| compound | symmetry | system | method | remark | result | lab value |
|---|---|---|---|---|---|---|
| NaAlO2 | P63/mmc | - | SCAN | - | computed lowest direct band-gap energy E_dir 2.230 eV | - |
| BaCaS2 | R-3m | - | PET-OMAD-S (machine-learned potential) | - | K0 52 GPa | - |
| Ba2ZnCd3Al2Si2 | C2 | - | GGA-PBEsol | - | average volume per atom 22.9 Å³/atom | - |
| LuSBr | Pmmn | on the lattice of TbSBr | HSE | - | computed Eg 4.01 eV | - |
| MoTe2 | P-6m2 | +2% biaxial strain in the (0001) plane | rev-vdW-DF2 | - | average volume per atom 29.3 Å³/atom | unstrained MoTe2 (P63/mmc): volume 24.96 Å³/atom (diffraction) |
| Pb3CdSnS5 | R3m | -0.5% uniaxial strain along [0001] | r2SCAN+rVV10 | - | average volume per atom 24.4 Å³/atom | - |
| Co2NbSi3 | P-4m2 | - | GGA-PBEsol | without LO-TO splitting | maximum zone-center phonon frequency (no LO-TO splitting) 383 cm^-1 | - |
| VCrIr3Mn3 | P-6m2 | +1% uniaxial strain along [11-20] | GGA-PBEsol | - | a-axis length 5.247 angstrom; lattice parameter c 4.107 angstrom; crystallographic density Dx 14.23 g/cm3; average nearest-neighbor distance ⟨dNN⟩ 2.530 angstrom; distance from chromium to the closest atom in its first coordination shell 2.507 angstrom; distance from Cr to its farthest first-shell neighbor 2.649 angstrom | - |
| Ag2CdO4 | I41/a | - | GGA-PBEsol | - | lowest Γ-point phonon frequency excluding acoustic modes (imaginary reported as negative) 88.40 cm^-1 | - |
| TaMoW6 | P4/mmm | - | GGA-PBEsol | without LO-TO splitting | maximum zone-center phonon frequency (no LO-TO splitting) 237 cm^-1 | - |
| WAlO4 | Cmmm | +1.2% biaxial strain in the (010) plane | rSCAN | - | average volume per atom 10.0 Å³/atom | unstrained WAlO4 (C2/m): volume 9.78 Å³/atom (diffraction) |
| Pt2AuCu3 | P4/mmm | - | optPBE-vdW | - | stiffness matrix element C11 161.7 GPa; stiffness matrix element C12 165.1 GPa; stiffness matrix element C13 154.3 GPa; stiffness matrix element C33 191.4 GPa; stiffness matrix element C44 87.99 GPa | - |
| ZnIn4As4S | R3m | - | r2SCAN+rVV10 | - | average volume per atom 26.6 Å³/atom | - |
| Ta2Mo3C2N3 | P3m1 | - | optB88-vdW | - | electronic DOS in a window of about ±0.2 eV centered on the Fermi energy 0.213 states/eV per atom | - |
| Pb2Ag2SeTeF2 | P4mm | - | DFT-LDA | - | hole effective mass (harmonic mean over directions) 0.325 mₑ | - |
| MgZn4S4Se | R3m | - | HSE | - | computed Eg 2.80 eV | - |